Computed values

orthorhombic Zn2GaO2N (Cmc2_1) was studied in HSE06+D3, where its calculated least direct gap equals 2.70 eV, its calculated band gap with spin-orbit coupling equals 2.69 eV, its density equals 5.92 g/cm³ and its energy above competing phases equals 20 meV/atom. Na2CuFeO4 (P2/m) was studied in r2SCAN+U, where its calculated least direct gap equals 0.67 eV. Within HSE06+D3, orthorhombic GeS (Pnma) is found to have a calculated least direct gap of 1.78 eV, a density of 4.10 g/cm³ and an energy above competing phases of -15 meV/atom. Measurements on it find a smallest direct gap of 1.59 eV (single crystal, 295 K, photoreflectance) and a density of 4.2 g/cm³ (orthorhombic, B16 type). Within HSE06 hybrid DFT, orthorhombic perovskite CaZrS3 is found to have a calculated least direct gap of 2.02 eV.